DFT results

We ran LDA on Al2LiNi in Fm-3m, No. 225 (P = 4 GPa) and found that its electronic density of states near the Fermi level (within about 0.2 eV) is 0.238 states/eV per atom and its average v_F is 9.455 10⁵ m/s. When CuO2 in Cmcm, No. 63 is calculated with r²SCAN+rVV10, the electronic density of states near the Fermi level (within about 0.2 eV) is 0.652 states/eV per atom. We ran r2SCAN on HgPb2Sn2Te5 in P4mm, No. 99 (+1% equibiaxial strain in (001)) (remark: doubtful: the k-mesh, or the interpolation on it, may be too coarse) and found that its electronic density of states near the Fermi level (within about 0.2 eV) is 0.285 states/eV per atom, its total energy per atom referenced to zero strain is 2.107 meV per atom and its ⟨σ_∥⟩ (tension positive) is 1.058 GPa. We ran PBEsol on PtRh in R-3m, No. 166 (shear strain of +1.12% between the [0001] and [11-20] directions) and found that its electronic density of states near the Fermi level (within about 0.2 eV) is 1.684 states/eV per atom, its average v_F is 4.346 10⁵ m/s, its total energy per atom referenced to zero strain is 0.667 meV per atom and its τ is 1.360 GPa. When HfZrTiN3 in Imm2 (+1.6% uniaxial strain along [100], other dimensions held) is calculated with r²SCAN+rVV10, the electronic density of states near the Fermi level (within about 0.2 eV) is 0.390 states/eV per atom. We ran r2SCAN on NiSi4Ti3 in Pm, No. 6 and found that its electronic density of states near the Fermi level (within about 0.2 eV) is 0.511 states/eV per atom. When B2 AlRu in Pm-3m, No. 221 is calculated with PBEsol, the electronic density of states near the Fermi level (within about 0.2 eV) is 0.779 states/eV per atom, the average v_F is 5.674 10⁵ m/s, the arithmetic mean of the Voigt and Reuss shear moduli is 115.7 GPa, the Young's modulus E in the Hill approximation is 295.5 GPa, the C11 is 340.9 GPa and the C12 is 161.6 GPa. When it is measured, the shear modulus is 106 GPa (polycrystal, experimental column of Table 8) and the Young's modulus is 267 GPa. We ran r²SCAN+rVV10 on TiWO4 in I-4m2 (-0.75% biaxial strain in the (001) plane) and found that its electronic density of states near the Fermi level (within about 0.2 eV) is 0.282 states/eV per atom.